Crystal; Space group; System; Functional; Remark; Volume [Å³ per atom]; measured
MgCuZn2; Fm-3m; -; PBE; -; 15; -
Ba2TiMoO6; No. 225; -; PBE; -; 13; -
In2AlP2As; Cm; +1% uniaxial strain along [010]; PBEsol; -; 25; -
V2H; C222; -; PBE; -; 10; -
MnS (manganese(II) sulfide); No. 119; -; PBEsol; -; 19; MnS (F-43m): volume = 21.95 Å³/atom (diffraction)
Hf3ZrCN3; No. 38; -; PET-OMAD-S (machine-learned potential); -; 12; -
NaLuO2; No. 141; +2.25% biaxial strain in the (001) plane; optB88-vdW; -; 13; -
TiPtTe4; No. 10; at 2 GPa; PBE+D3(BJ); -; 25; -
ordered CdS0.875Se0.125; No. 156; +4.5% uniaxial strain along [1-100]; LDA; -; 25; -
Cd2Zn3S3Se2; No. 160; -0.8% biaxial strain in the (0001) plane; Stillinger-Weber (force field); -; 23; -
PbSi5Ge6; P3m1; -2% uniaxial strain along [0001]; AM05; -; 23; -
Y4MnFe3Si4; P-4m2; -; PET-OMat-S (machine-learned potential); -; 18; -
KGaSe2; No. 122; +2.4% biaxial strain in the (001) plane; RPBE; -; 33; -
ordered Mg0.5Zn0.5O; No. 8; -1% biaxial strain in the (010) plane; PBEsol; -; 12; -
HfWO4; Pmn21; -; PET-OMat-S (machine-learned potential); doubtful: it relaxed to a cell whose proportions differ from the given one's by over 8%; 13; -
KBeN; No. 64; -; PBEsol; -; 13; -